Calculated properties

Task: estimate the GGA-PBEsol result for BaCdOSe [P6_3mc].
Answer: polycrystalline shear modulus in the Voigt-Reuss-Hill approximation 20.77 GPa, aggregate Young's modulus Y (VRH) 54.86 GPa, C11 89.10 GPa, C12 48.40 GPa and C13 35.38 GPa

Q: What does GGA-PBEsol give for K2InBiCl6 [R3] (shear strain of +3.38% between the [11-20] and [0001] directions)?
A: The static ε_r is 15.2.

Task: estimate the TASK result for CsRb2InBr4 [P2/m] (remark: doubtful).
Answer: directionally averaged hole effective mass (harmonic mean) 3.017 m0

Task: estimate the r²SCAN result for PtNi5 [P-6m2] (+1.5% (0001) biaxial strain, out-of-plane dimension fixed) (remark: doubtful: the run may have ended in a false, metastable or unconverged electronic or spin state; without LO-TO splitting).
Answer: top zone-centre optical mode 253 cm^-1

Task: estimate the r²SCAN result for In2Al2NP3 [Amm2] (-1.5% biaxial strain in the (001) plane).
Answer: min. optical phonon freq. at Γ (imag. as negative) 53.41 cm^-1

Q: What does GGA-PBEsol give for Cu2YGaS4 [I-4]?
A: The polycrystalline shear modulus in the Voigt-Reuss-Hill approximation is 13.41 GPa, the aggregate Young's modulus Y (VRH) is 38.05 GPa, the C11 is 89.57 GPa, the C12 is 68.71 GPa and the C13 is 71.36 GPa.

Q: What does r²SCAN give for MgNiSc2 [P4/mmm] (remark: doubtful: the cell and its end members may not have kept one structure)?
A: The energy relative to the composition-weighted average of MgSc and NiSc in their Pm-3m forms is 137.8 meV per atom.

Task: estimate the r2SCAN+rVV10 result for CaTlSeCl [R3m] (at the lattice parameters of CaTlSeBr).
Answer: theoretical direct band gap 3.042 eV

Task: estimate the r²SCAN result for MgIr2Sn2 [P-3m1] ((11-20)-plane biaxial strain: +1.5%).
Answer: theoretical E_g 0.00 eV

Task: estimate the r²SCAN result for MgZnS2 [Pna21] (+1% biaxial strain in the (001) plane, other dimensions held).
Answer: mean NN distance 2.380 Å, minimum distance from Mg to its nearest neighbors 2.456 Å and longest Mg–X distance (X = first-shell neighbor) 2.470 Å

Q: What does r2SCAN+D3(BJ)-ATM give for LaSO3Cl [P2_1/m] (remark: doubtful)?
A: The directionally averaged hole effective mass (harmonic mean) is 6.810 m0.

Task: estimate the MACE-MPA-0+D3(BJ) (machine-learned potential) result for SbSBr (antimony sulfide bromide) [C2/m] (pressurized to 8 GPa) (remark: without LO-TO splitting).
Answer: top zone-centre optical mode 346 cm^-1

Task: estimate the GGA-PBEsol result for Sc2C3N6 [R-3c].
Answer: average volume per atom 13.4 Å^3/atom

Q: What does AM05 give for Ru10SiGe [C2/m] (remark: doubtful: it includes the strain energy of another functional's geometry)?
A: The energy relative to the composition-weighted average of Ru5Si and Ru5Ge in their Cmmm forms is 1.517 meV per atom.

Q: What does HLE17 give for CdZnSSe [R3m]?
A: The theoretical E_g is 1.55 eV.
In the lab, Cd0.5Zn0.5S0.5Se0.5 (wurtzite, P63mc) shows a band gap of 2.45 eV (film, 300 K, optical transmission).

Task: estimate the GGA-PBEsol result for Ti2Pt2GeSi [R3m] (-3% (0001) biaxial strain, out-of-plane dimension fixed).
Answer: ΔE vs. the undeformed cell 41.76 meV per atom and mean biaxial stress (tension positive) -14.08 GPa

Q: What does GGA-PBEsol give for Y2NiZnSi2 [Pmm2] (pressurized to 7.5 GPa) (remark: doubtful: it relaxed to a cell whose proportions differ from the given one's by over 8%)?
A: The average volume per atom is 16.8 Å^3/atom.

Task: estimate the PBEsol on HSE06 bands + spin-orbit coupling result for MgZnSe2 [P3m1].
Answer: basal-plane μ_p at 300 K 39.03 cm²/Vs, 300 K hole mobility along the crystallographic c axis 18.61 cm²/Vs, hole mobility parallel to the applied stress at 300 K 18.61 cm²/Vs and μ_p (⊥ stress, avg., 300 K) 39.03 cm²/Vs

Q: What does r²SCAN give for MgTiCuZn [F-43m] (at 5 GPa)?
A: The min. optical phonon freq. at Γ (imag. as negative) is 139.8 cm^-1.

Task: estimate the PET-MAD-S 1.6 (machine-learned potential) result for tetragonal zinc(II) fluoride.
Answer: orientation-averaged phonon thermal conductivity at 300 K 7.276 W/mK, phonon thermal conductivity perpendicular to the c-axis at 300 K 6.483 W/mK, lattice contribution to the c-axis thermal conductivity at 300 K 8.861 W/mK and orientation-averaged phonon thermal conductivity at 300 K for isotopically pure material 7.351 W/mK

Q: What does HISS give for Pd8SnGe [C2/m]?
A: The theoretical E_g is 0.00 eV.

Task: estimate the vdW-DF3-opt2 result for Ti5Ru [P4/mmm].
Answer: theoretical E_g 0.00 eV

Task: estimate the r²SCAN result for Sc3NbO [Pm-3m].
Answer: electronic density of states near the Fermi level (within about 0.2 eV) 1.183 states/eV per atom, intraband plasma frequency ω_p (isotropic average) 3.709 eV and orientation-averaged ρλ product 9.953 10⁻¹⁶ Ω m²

Task: estimate the HSE06 result for Mg2NiN2 [C2/m].
Answer: average volume per atom 12.2 Å^3/atom